DD-r2SCANH with spin-orbit coupling gives NaCuS (P63/mmc) a calculated band gap of 1.8 eV.
HSE predicts that powellite (CaMoO4) has a calculated band gap of 5.1 eV. Experiment gives CaMoO4 (I41/a) a band gap of 4.76 eV (single crystal, optical absorption edge).
HSE06 with spin-orbit coupling predicts that LiBi3O8 (Cmmm) has a calculated band gap of 0.8 eV.
r²SCAN predicts that Mn2Fe (I4/mmm) has a calculated band gap of 0.0 eV.